DFT results

ZrSi2 (P6222) was studied in PET-OMat-S (machine-learned potential), where its compression modulus equals 120 GPa.
LiBa4Nb3O12 (Im-3m) was studied in r²SCAN, where its strong-absorption edge at α = 10 × 10⁴ cm⁻¹ equals 3.295 eV, its optical reflectivity at a wavelength of 589 nm equals 16.61 %, its index of refraction at 589 nm equals 2.376, its k at 589 nm equals 0.000, its index of refraction at 193 nm equals 1.637 and its k at 193 nm equals 0.591.
Within r²SCAN, BaRhBiO6 (P-31c) is found to have a maximum site-projected spin moment of 1.070 μB.
Within HSE, Ti3VAl2N2 (P3m1) is found to have a DOS within ~0.4 eV of EF of 0.356 states/eV per atom.
Hf4TiNbN6 (P3m1) (+1.8% shear strain between [0001] and [1-100]) was studied in GGA-PBEsol, where its DOS within ~0.4 eV of EF equals 0.332 states/eV per atom, its E_strain equals 2.500 meV per atom and its shear stress σs equals 4.099 GPa.
Within PET-MAD-S 1.6 (machine-learned potential), CaPbTe2 (P4/mmm) (on the lattice of CaSnTe2) is found to have an elastic constant C44 of 14.03 GPa, a Poisson's ratio (Voigt–Reuss–Hill average) of 0.277, a polycrystalline longitudinal sound velocity of 3.558 km s⁻¹, a transverse acoustic velocity vT in polycrystalline form of 1.976 km s⁻¹ and a Debye temperature from elastic constants of 205.6 K.
Within PET-OMat-S (machine-learned potential), LaAu4Ge3 (P4/mmm) (remark: without LO-TO splitting) is found to have an ω_max(Γ) of 234 cm-1.
Within optB88-vdW, NbPt3 (Pm-3m) (on the lattice of NbIr3) is found to have a DOS within ~0.2 eV of EF of 1.294 states/eV per atom, an avg. Fermi velocity vF of 2.640 10⁵ m/s, a Hill shear modulus of 104.7 GPa, an E_VRH of 284.6 GPa, an elastic constant C11 of 447.9 GPa and an elastic constant C12 of 281.0 GPa.
PtHgF6 (R-3) (+1.6% uniaxial strain along [0001], other dimensions held) was studied in HSE, where its calculated minimum vertical band gap equals 3.615 eV, its E_strain equals 0.247 meV per atom and its uniaxial stress σ (positive in tension) equals 0.803 GPa.
Experimentally, unstrained TeO2 (α, P41212) has an optical gap of 3.75 eV. Within DD-r²SCANH, paratellurite (TeO2) (+2% uniaxial strain along [001], other dimensions held) is found to have a calculated energy band gap of 4.76 eV.
Within PET-OMat-S (machine-learned potential), Pb2SnZnTe4 (Pm) is found to have a formation energy from the elements of -0.29 eV atom⁻¹.
NbW6Al (R-3m) was studied in HSE, where its compression modulus equals 280 GPa.
A 2D sheet of Sb2SeS2 (+1.5% biaxial strain in its plane) was studied in PBEsol+D3(BJ), where its electron effective mass equals 0.22 m₀.
Pd3InSn2 (P-6m2) was studied in r²SCAN, where its average volume per atom equals 20.5 Å³/atom.
Experiment gives unstrained AuCl3 (P21/c) a volume of 26.81 Å³/atom (diffraction). AuCl3 (P21/c) (+1% biaxial strain in the (001) plane) was studied in MACE-MPA-0+D3(BJ) (machine-learned potential), where its average volume per atom equals 27.2 Å³/atom.
SrLa3Mg4 (Cmmm) was studied in PET-OMat-S (machine-learned potential), where its energy relative to the ordered P4/mmm structure equals -6.379 meV per atom.